Calculated properties

* orthorhombic GaAl2N3 [Imm2], at p = 6 GPa: r2SCAN meta-GGA theoretical E_g (direct) 3.986 eV; vs experiment: GaAl2N3 (alloy, P63mc): band gap 4.87 eV (film, optical transmittance and reflectance)
* rhombohedral ordered Si0.5Sn0.5 [R-3m]: HSE06 hybrid DFT theoretical E_g (direct) 0.936 eV
* monoclinic N (nitrogen) [C2/c]: HISS theoretical E_g (direct) 10.88 eV; vs experiment: N2 (Pa-3): optical gap 8.5 eV (film, 6 K, VUV absorption)
* BiTeS2 [C2]: r2SCAN+D3(BJ) theoretical E_g (direct) 0.940 eV
* InAl3N4 [P3m1], +1% uniaxial strain along [0001]: HSE06 hybrid DFT theoretical E_g (direct) 2.480 eV
* rhombohedral Cs2MgC2O6 [R-3m]: HSE06 hybrid DFT theoretical E_g (direct) 5.535 eV
* NaNCO [R-3], on the lattice of AgNCO: HSE06 hybrid DFT theoretical E_g (direct) 6.408 eV
* Sc3YAl2N6 [P-3m1]: SCAN0 theoretical E_g (direct) 3.150 eV
* orthorhombic SrPdH4 [Immm], +1.5% [001]/[100] shear strain: evGW0@PBEsol theoretical E_g (direct) 3.253 eV
* monoclinic Na2ZnSnSeS3 [Cm]: DFT (PBEsol) theoretical E_g (direct) 1.080 eV
* As2Se5 [Fdd2]: HSE06 hybrid DFT theoretical E_g (direct) 2.765 eV
* monoclinic BAl2N3 [Cc], +2% equibiaxial strain in (100), other strain components zero: HSE06 hybrid DFT theoretical E_g (direct) 4.521 eV